First-principles data

ordered Cd₀.₂₅Mg₀.₇₅O [P-4m2] was studied in evGW0@PBEsol, where its calculated minimum direct energy gap equals 3.624 eV.
Ag₂Cl₆KSb [R-3] was studied in r²SCAN0, where its calculated minimum direct energy gap equals 5.078 eV.
Within DFT (PBEsol), ordered Cd₀.₂₅Zn₀.₇₅Se [P-43m] (at the lattice parameters of MgZn₃Se₄) is found to have a calculated minimum direct energy gap of 1.043 eV. In experiments on Cd0.25Zn0.75Se (alloy, F-43m), the band gap is 2.46 eV (film, 15 K, photoluminescence).
MgHgO2 [R-3m] (+2% uniaxial strain along [1-100], other dimensions held) was studied in DD-RSH-CAM, where its calculated minimum direct energy gap equals 4.676 eV.
trigonal Se [P3121] was studied in r²SCAN+rVV10, where its calculated minimum direct energy gap equals 1.192 eV. Experimentally, it has a smallest direct gap of 1.95 eV (at an unstated temperature).
ZnHfN2 [I-42d] (+2.4% biaxial strain in the (001) plane) was studied in hybrid DFT (HSE06), where its calculated minimum direct energy gap equals 3.912 eV.
scandium orthovanadate [I4₁/amd] (at the lattice parameters of DyVO₄) was studied in HSE03, where its calculated minimum direct energy gap equals 3.798 eV. When unstrained ScVO4 (I41/amd) is measured, the optical gap is 3.49 eV (77 K, lowest band of the luminescence excitation spectrum).
cadmium monoxide [R3m] was studied in hybrid DFT (HSE06), where its calculated minimum direct energy gap equals 1.068 eV. As measured, CdO (Fm-3m) has a smallest direct gap of 2.3 eV (approximate).
BiSbAlS4Br [Cm] (-1.6% biaxial strain in the (001) plane) was studied in HSE06+D3(BJ), where its calculated minimum direct energy gap equals 2.278 eV, its strain energy per atom equals 3.735 meV/atom and its average in-plane stress (tensile positive) equals -1.726 GPa.
barium copper oxide (BaCu₂O₂) [I4₁/amd] (6 GPa) was studied in B3LYP, where its calculated minimum direct energy gap equals 3.246 eV.
Within GFN1-xTB (tight binding), ordered Si₀.₁Ge₀.₉ [Cm] (remark: doubtful: the gap is so narrow that the bands may be crossed or inverted) is found to have a calculated minimum direct energy gap of 0.105 eV.
Within DFT (PBEsol), CN₄Si₂ [Aea2] ([001], [100] shear strain component = +2.25%) is found to have a calculated minimum direct energy gap of 4.322 eV.
AsCuIn₂Te₂ [I-4m2] was studied in r²SCAN+D4 (remark: doubtful: the gap is so narrow that the bands may be crossed or inverted), where its calculated minimum direct energy gap equals 0.139 eV.
francium lutetium silver bromide (Fr₂LuAgBr₆) [Fm-3m] (+1.5% uniaxial deformation along [110]) was studied in B1WC, where its calculated minimum direct energy gap equals 4.387 eV.
Within SCAN+rVV10, ordered Mg₀.₅Hg₀.₅S [Pmc2₁] is found to have a calculated minimum direct energy gap of 1.547 eV.
zirconium titanium hafnium oxide (ZrTiHf₂O₈) [Immm] (at the lattice parameters of ZrTiGe₂O₈) was studied in DFT (r2SCAN), where its calculated minimum direct energy gap equals 3.599 eV.